Computed values

revPBE gives a sheet of ZrSSe (P3̄m1, trigonal) (thickness of 3 layers) a calculated VBM–CBM gap of 0.25 eV. Experimentally, ZrSSe (P-3m1) has a band gap of 1.46 eV (single crystal, n-type, approximate).
vdW-DF-cx gives the (100) surface plane of HfO₂ (P4₂/nmc, tetragonal) (3.6 Å thick) a calculated VBM–CBM gap of 3.93 eV. Experimentally, bulk HfO2 (monoclinic, P21/c) has a band gap of 5.7 eV.
r2SCANh predicts that CdSbGaS4 (C2) has a calculated VBM–CBM gap of 1.36 eV.
rev-vdW-DF2 predicts that a sheet of WMo₃O₁₂ (Cm, monoclinic) (thickness of 2 layers) has a calculated VBM–CBM gap of 1.16 eV.
r2SCAN predicts that the (112̄0) surface plane of Zn₂SeTe (R3m, rhombohedral) (4.1 Å thick) has a calculated VBM–CBM gap of 2.89 eV. In experiments on bulk ZnSe0.5Te0.5 (alloy, F-43m), the band gap is 2.12 eV.
HSE06@PBE gives the (110) surface of zinc-blende InP (F-43m) (16.6 Å film) a calculated VBM–CBM gap of 1.66 eV. As measured, InP (F-43m) has a band gap of 1.3 eV (p-type).
PBE gives hexagonal CdTe a calculated VBM–CBM gap of 0.65 eV. In experiments on CdTe (P63mc), the band gap is 1.47 eV (film, UV-Vis absorption).
LDA gives the (100) surface plane of In₃GaTe₂Se₂ (C2, monoclinic) (8.1 Å thick) (remark: doubtful: the cells may differ in a second way, such as a distortion that only some of them made, so their differences needn't come from the stated change) a calculated VBM–CBM gap of 0.48 eV.
PBE0@PBE predicts that PbSe (Cmcm, orthorhombic) has a calculated VBM–CBM gap of 1.72 eV. Measurements on PbSe (rocksalt, Fm-3m) find a band gap of 0.26 eV (direct).
PBE0@PBE predicts that Si₃GeO₈ (C2/m, monoclinic) has a calculated VBM–CBM gap of 6.77 eV.
PBEsol predicts that a (001) film of ScS (roughly 8 Å in thickness, outermost Sc sites occupied by Sn) has a calculated VBM–CBM gap of 0.00 eV.
PBEsol predicts that the (010) surface plane of Hf₂NbTi₂C₅ (Imm2, orthorhombic) (4.5 Å thick) has a calculated VBM–CBM gap of 0.00 eV.
HSE06 gives Rb₂PdHgI₆ (I4/mmm, tetragonal) a calculated VBM–CBM gap of 1.61 eV.
PBE predicts that ScTaNb₂Re₂ (Imm2, orthorhombic) has a calculated VBM–CBM gap of 0.00 eV.
LDA predicts that wurtzite GaP (P63mc) has a calculated VBM–CBM gap of 1.30 eV. Measurements on GaP (wurtzite, P63mc) find a band gap of 2.13 eV (nanostructure, 4 K).
r2SCAN gives the (100) surface plane of W₂MoSi₆ (C2/m, monoclinic) (3.9 Å thick) a calculated VBM–CBM gap of 0.00 eV.